DFT results

Co₃Pd (space group C2/m, No. 12) by MACE-MPA-0 (machine-learned potential) => cell volume per atom 12.2 Å^3/atom
SrAlSnH (space group P3m1, No. 156) by PBEsol => incompressibility 44 GPa
MgZn₄O₅ (space group P3m1, No. 156), +3% strain applied along the [11̄00] axis by PBEsol => hole conductivity effective mass (directional harmonic mean) 0.660 mₑ, ΔE vs. the undeformed cell 3.871 meV per atom, uniaxial stress (tension positive) 3.657 GPa
Fe₂Co₂PtNi (space group Amm2, No. 38), (010) in-plane biaxial strain of -1.2% by PET-OMat-S (machine-learned potential) => ΔE vs. the undeformed cell 2.176 meV per atom, average in-plane normal stress (+ tensile, − compressive) -2.641 GPa
Cd₄ZnSe₂Te₃ (space group Imm2, No. 44) by PBEsol => me* 0.05 mₑ
Ba₂ZrTiO₆ (space group Fm3̄m, No. 225), (001) in-plane biaxial strain of +2% by PBEsol => density 6.099 g/cc, mean nearest-neighbour (NN) spacing 2.179 Å, shortest Zr–neighbor distance in the first coordination shell 2.079 Å, largest Zr–ligand distance in the first coordination shell 2.131 Å, (001) out-of-plane strain -1.143 %
YFe3 (space group R-3m) by r2SCAN => net spin moment 1.54 μB per atom [experiment: net moment = 1.33 μB/atom (at 2 K, by SQUID magnetometry, on a polycrystal)]
Ga₂AlP₃ (space group P3m1, No. 156) by HSE06@PBE => calculated band gap 2.23 eV
Hf2Au3Ga3 (space group Amm2), -2.4% uniaxial strain along [001], other dimensions held by PBEsol => mean nearest-neighbour (NN) spacing 2.797 Å, shortest Ga–neighbor distance in the first coordination shell 2.785 Å, largest Ga–ligand distance in the first coordination shell 3.152 Å
zinc-blende SnGe by PBEsol => Hill shear modulus 30.38 GPa, E_Hill 76.41 GPa, energy relative to the P3̄m1 phase -93.49 meV per atom, VRH Poisson's ratio 0.257, empirically estimated Vickers hardness 4.588 GPa, vL (polycrystal) 4.088 km s⁻¹
SrAl₂TiO₆ (space group P4/mmm, No. 123), same cell size and shape as SrFe₂TiO₆ by r2SCAN => calculated lowest direct band-gap energy E_dir 0.848 eV
LuNi₄Sn (space group F4̄3m, No. 216), (001) in-plane biaxial strain of +1% by PBE => N(E) within ~0.2 eV of EF 0.895 states/eV per atom, ΔE vs. the undeformed cell 1.340 meV per atom, average in-plane normal stress (+ tensile, − compressive) 1.616 GPa
Pb₂FeCoO₆ (space group Fm3̄m, No. 225) by LDA => net spin moment 0.48 μB per atom
NaScO2 (space group I41/amd) by LDA (VWN) => hole conductivity effective mass (directional harmonic mean) 1.317 mₑ
K2TaNbO6 (space group Pmm2), +2.4% shear strain between [001] and [100] by PBE (remark: doubtful: the cells may differ in a second way, such as a distortion that only some of them made, so their differences needn't come from the stated change) => hole conductivity effective mass (directional harmonic mean) 1.562 mₑ, ΔE vs. the undeformed cell 1.065 meV per atom, shear stress σs 1.899 GPa
V₂SiO₂, isolated sheet by PBEsol => workfunction 5.66 eV
β-SnSe, (010) in-plane biaxial strain of +1.5% by rev-vdW-DF2 => hole conductivity effective mass (directional harmonic mean) 0.091 mₑ, ΔE vs. the undeformed cell 4.354 meV per atom, average in-plane normal stress (+ tensile, − compressive) 1.712 GPa [experiment: unstrained SnSe (orthorhombic, Pnma): hole mass = 0.15 m_e (density-of-states)]
Al₂RuFeO₆ (space group R3, No. 146) by PBEsol (remark: doubtful) => N(E) within ~0.2 eV of EF 0.745 states/eV per atom, spin polarisation of the electronic states near the Fermi level -7.63 %, highest spin magnetic moment among all atomic sites 3.419 μ_B
Ti₂CN (space group P3̄m1, No. 164), same cell size and shape as Zr₂CN by r2SCAN => N(E) within ~0.2 eV of EF 0.506 states/eV per atom, Fermi velocity averaged over the Fermi surface 3.129 10⁵ m/s
PbGe (space group F4̄3m, No. 216) by PBEsol => incompressibility 42 GPa
MoTe2, sheet, -1.2% biaxial strain in its plane by Stillinger-Weber (force field) (remark: without LO-TO splitting) => ω_max(Γ) 330 1/cm
CuMnO₂ (space group P1̄, No. 2), (001) in-plane biaxial strain of +1.5% by PBEsol => net spin moment 0.00 μB per atom
SiMo₄Ge₇ (space group Pm, No. 6), (001) in-plane biaxial strain of +3% by r2SCAN => unit-cell edge length a 6.510 Å, lattice parameter b 3.543 Å, c lattice constant 8.446 Å, density 7.845 g/cc, mean nearest-neighbour (NN) spacing 2.610 Å, shortest Mo–neighbor distance in the first coordination shell 2.543 Å
rock-salt AgCl (space group Fm3̄m, No. 225), (001) in-plane biaxial strain of -0.5% by PBEsol+D3(BJ) => me* 0.25 mₑ [experiment: unstrained AgCl (Fm-3m): electron mass = 0.302 m_e]